First-principles data

Calculations on a neutral Pb vacancy (site 6 of 6) in Pb6S2Se3Te (P3m1) (36-atom cell) with HSEsol yield a calculated largest Eg near the Fermi energy of 0.934 eV.

With HSE06+D3(BJ), we obtain for substitutional As on the S site (site 6 of 8) in hafnium titanium tin sulfide HfTi2SnS8 (P3m1) (substitution level 1/24) a calculated largest Eg near the Fermi energy of 0.262 eV and a calculated energy gap between occupied and unoccupied states of 0.000 eV.

With PBE0, we obtain for substitutional Se on the S site in cesium cerium sulfide CsCeS2 (R-3m) (substitution level 1/14) (remark: doubtful) a calculated largest Eg near the Fermi energy of 3.115 eV.

With HSE06, we obtain for Sb substituting for Pt (site 3 of 4) in a sheet of Pt4S3Se5 (1 in 12) a calculated largest Eg near the Fermi energy of 1.649 eV and a calculated energy gap between occupied and unoccupied states of 0.000 eV.

With MN15, we obtain for Bi substituting for Sc in scheelite-type ScVO4 (I41/a) (1 in 8) a calculated largest Eg near the Fermi energy of 5.285 eV and a calculated energy gap between occupied and unoccupied states of 5.285 eV. When undoped ScVO4 (I41/amd) is measured, the optical gap is 3.49 eV (77 K, lowest band of the luminescence excitation spectrum).

With DD-r2SCANH, we obtain for substitutional vanadium on the Ge site in α-quartz GeO2 (substitution level 1/9) a calculated largest Eg near the Fermi energy of 5.435 eV, a calculated energy gap between occupied and unoccupied states of 5.435 eV, a total spin magnetic moment of the cell of 1 μ_B and a largest atomic spin magnetic moment of 0.820 μ_B. In the lab, undoped GeO2 (hexagonal, quartz type, P3121) shows a band gap of 6.6 eV.

Calculations on substitutional Be on the Ni site (site 1 of 2) in alpha-MoNiO4 (C2/m) (substitution level 1/4) with HSE06 yield a calculated largest Eg near the Fermi energy of 3.881 eV, a calculated energy gap between occupied and unoccupied states of 3.881 eV, a total spin magnetic moment of the cell of 6 μ_B and a largest atomic spin magnetic moment of 1.738 μ_B. Measurements on undoped MoNiO4 (monoclinic alpha-MoNiO4, C2/m) find a band gap of 2.35 eV (powder, UV-Vis absorption).

Calculations on N3PZn2 (Cm) with HSEsol yield a calculated largest Eg near the Fermi energy of 4.131 eV and a calculated energy gap between occupied and unoccupied states of 4.131 eV. When N3PZn2 (Cmc21) is measured, the band gap is 3.7 eV (powder, diffuse reflectance).

With r2SCAN+D3(BJ)-ATM, we obtain for substitutional S on the O site (site 3 of 3) in Ge2Lu2O7 (C2/m) (substitution level 1/21) a calculated largest Eg near the Fermi energy of 3.679 eV and a calculated energy gap between occupied and unoccupied states of 3.679 eV.

Calculations on a neutral Tl-on-Sn antisite in thallium tin chloride TlSnCl3 (R-3) (cell size N_atoms = 30) with HSE06 yield a calculated largest Eg near the Fermi energy of 1.463 eV, a calculated energy gap between occupied and unoccupied states of 0.695 eV, a total spin magnetic moment of the cell of 0.999 μ_B and a largest atomic spin magnetic moment of 0.350 μ_B.

Calculations on substitutional P on the S site (site 2 of 2) in Cd5OS4 (I-4m2) (substitution level 1/12) with PBEsol (remark: doubtful: it relaxed to a cell whose proportions differ from the given one's by over 8%) yield a calculated largest Eg near the Fermi energy of 0.320 eV and a calculated energy gap between occupied and unoccupied states of 0.000 eV.

Calculations on Zn2In3AlO8 (R-3m) with HSE06 yield a calculated largest Eg near the Fermi energy of 3.335 eV and a calculated energy gap between occupied and unoccupied states of 3.335 eV.

Calculations on a neutral missing Zn atom (site 2 of 2) in Hg2SeTe3Zn2 (P3m1) (cell size N_atoms = 32) with HSE06 yield a calculated largest Eg near the Fermi energy of 0.559 eV and a calculated energy gap between occupied and unoccupied states of 0.000 eV.

Calculations on As substituting for C in Al2CS (P-4m2) (1 in 8) with HSE06 yield a calculated largest Eg near the Fermi energy of 1.220 eV and a calculated energy gap between occupied and unoccupied states of 0.000 eV.

Calculations on the magnesium cadmium zinc oxide Mg2Cd3Zn3O8 (Pm) with GW (G₀W₀@r2SCAN) yield a calculated largest Eg near the Fermi energy of 1.765 eV and a calculated energy gap between occupied and unoccupied states of 1.765 eV.

Calculations on Cd4Sn5GeO16 (P-1) with LDA yield a calculated largest Eg near the Fermi energy of 0.909 eV and a calculated energy gap between occupied and unoccupied states of 0.909 eV.

With HSE06, we obtain for NaFeSe2O8 (C2/m) a calculated largest Eg near the Fermi energy of 3.292 eV, a calculated energy gap between occupied and unoccupied states of 3.292 eV and a largest atomic spin magnetic moment of 4.198 μ_B.

With SCAN0, we obtain for the scandium indium aluminum nitride Sc4In3AlN8 (Pmm2) a calculated largest Eg near the Fermi energy of 2.470 eV and a calculated energy gap between occupied and unoccupied states of 2.470 eV.

Calculations on substitutional Se on the Sb site in As4Ga4InSb (Imm2) (substitution level 1/5) with HSE06 yield a calculated largest Eg near the Fermi energy of 0.626 eV and a calculated energy gap between occupied and unoccupied states of 0.000 eV.

With HSE06, we obtain for substitutional N on the As site in AsB4PSb2 (Pmm2) (substitution level 1/8) a calculated largest Eg near the Fermi energy of 0.842 eV and a calculated energy gap between occupied and unoccupied states of 0.842 eV.

With HSE12, we obtain for a neutral missing Cd atom (site 6 of 6) in Cd6SSeTe4 (P3m1) (cell size N_atoms = 36) (remark: doubtful: the moment doesn't fit the electron count, so bands are partly filled on this k-mesh) a calculated largest Eg near the Fermi energy of 1.541 eV, a calculated energy gap between occupied and unoccupied states of 0.000 eV, a total spin magnetic moment of the cell of 1 μ_B and a largest atomic spin magnetic moment of 0.412 μ_B.

Calculations on a sheet of SrBiSe2F with HSE06 (remark: doubtful: the cell's symmetry or starting geometry may have kept it from a lower structure) yield a calculated largest Eg near the Fermi energy of 1.266 eV and a calculated energy gap between occupied and unoccupied states of 1.266 eV.

With HISS, we obtain for CdHg2SeTe2 (I-4m2) a calculated largest Eg near the Fermi energy of 0.670 eV and a calculated energy gap between occupied and unoccupied states of 0.670 eV.

With MS0, we obtain for BaAg2SiS3Se (Cm) a calculated largest Eg near the Fermi energy of 1.149 eV and a calculated energy gap between occupied and unoccupied states of 1.149 eV.

With PBEsol, we obtain for substitutional Na on the Ga site (site 1 of 2) in monoclinic Ga2S3 (25% Na substitution) a calculated largest Eg near the Fermi energy of 2.158 eV and a calculated energy gap between occupied and unoccupied states of 2.158 eV. As measured, undoped Ga2S3 (Cc) has a band gap of 3.4 eV.

With HSE06+D3(BJ), we obtain for a neutral Te-on-Sb antisite (site 4 of 5) in BiSb5Se2Te7 (P3m1) (cell size N_atoms = 45) (remark: doubtful: the k-mesh, or the interpolation on it, may be too coarse) a calculated largest Eg near the Fermi energy of 0.411 eV.

With DSH, we obtain for the rubidium bismuth fluoride Rb3BiF6 (R3) a calculated largest Eg near the Fermi energy of 9.195 eV and a calculated energy gap between occupied and unoccupied states of 9.195 eV.

Calculations on HfSnGe2O8 (C2/m) with HSE06 yield a calculated largest Eg near the Fermi energy of 3.764 eV and a calculated energy gap between occupied and unoccupied states of 3.764 eV.

With BEEF-vdW, we obtain for In2AlP3 (P21) a calculated largest Eg near the Fermi energy of 1.436 eV and a calculated energy gap between occupied and unoccupied states of 1.436 eV.

With HSE06, we obtain for a neutral missing Ge atom in GeO4Ti (I4_1md) (cell size N_atoms = 48) (remark: doubtful: the moment doesn't fit the electron count, so bands are partly filled on this k-mesh) a calculated largest Eg near the Fermi energy of 1.564 eV, a calculated energy gap between occupied and unoccupied states of 0.000 eV, a total spin magnetic moment of the cell of 3.75 μ_B and a largest atomic spin magnetic moment of 0.820 μ_B.

Calculations on Cd substituting for Ag in Sr2AgO2Br (R-3m) (1 in 4) with HSE06 yield a calculated largest Eg near the Fermi energy of 2.712 eV, a calculated energy gap between occupied and unoccupied states of 0.511 eV, a total spin magnetic moment of the cell of 1 μ_B and a largest atomic spin magnetic moment of 0.155 μ_B.

Calculations on the lanthanum scandium thallium selenide LaScTl2Se4 (P2/m) with HSE06 yield a calculated largest Eg near the Fermi energy of 1.476 eV and a calculated energy gap between occupied and unoccupied states of 1.476 eV.